Calculated properties

1. TaAg₂CsTe₃Se (Ama2, orthorhombic): PBEsol computed band gap 1.25 eV
2. Cs2Pb2O3 (I213): HSE06 computed band gap 2.51 eV
3. PtZnTeO₆ (P4₂nm, tetragonal): HSE06 computed band gap 2.24 eV
4. ZnHgSi₂As₄ (Pc, monoclinic): HSEsol computed band gap 1.57 eV
5. BeZn₂Te₂Se (Cmc2₁, orthorhombic): DD-RSH-CAM with spin-orbit coupling computed band gap 2.81 eV
6. Zr7TiNb8O24N8 (P1): HSE06 computed band gap 3.16 eV
7. C (Fd-3m, cubic): HSE06 computed band gap 5.30 eV [expt.: band gap 5.5 eV (diamond)]
8. LaDyTi2O5S2 (I4mm), start: r²SCAN: GW (G0W0 from r2SCAN) (remark: 4f levels left out) computed band gap 2.43 eV
9. monoclinic YBO₃: HSE06 computed band gap 7.20 eV
10. keatite (SiO₂) (P4₃2₁2, tetragonal): GW (G0W0 from r2SCAN) computed band gap 9.55 eV [expt.: SiO2 (phase not stated): band gap 9.0 eV (300 K)]
11. FeLaCaO₄ (Cmc2₁, orthorhombic): r2SCAN+U computed band gap 2.45 eV
12. LaSb9As (P4/nmm): PBEsol computed band gap 0.00 eV
13. Sc10O6Se9 (P-1): HSE06 computed band gap 1.13 eV
14. Hf₅Sc₂O₁₃ (R3, rhombohedral): HSE06 computed band gap 5.95 eV
15. TiS2 (R-3m): r2SCAN+D4 computed band gap 0.13 eV [expt.: TiS2 (P-3m1): band gap 0.2 eV (approximate, degenerate semiconductor)]
16. Mn3Co4Ge6 (Cmm2): r2SCAN computed band gap 0.00 eV